Na15PbLi16S16 (I4mm) by HLE17 -> largest spin moment on one atom 0.321 μB
CaIrO3-type magnesium metagermanate, Ru replacing Ge, 1 of 6 replaced by r2SCAN+rVV10 (remark: doubtful: differences from other cells or methods may come from unequal k-meshes, smearings or other settings) -> largest spin moment on one atom 1.240 μB
NpFe2Si2(100) surface (I4/mmm), 7.8 Å thick layer by PBEsol (remark: doubtful: the result may have an error that comes from the set-up or the analysis) -> largest spin moment on one atom 3.352 μB
Ca4IrO6 (R-3c) by PBEsol+SOC (remark: doubtful: the moment doesn't fit the electron count, so bands are partly filled on this k-mesh) -> largest spin moment on one atom 0.428 μB, largest orbital moment on one atom, in size 0.353 μB [measured: ordered moment = 0.42 μB (for Ir, 4 K, neutron powder diffraction)]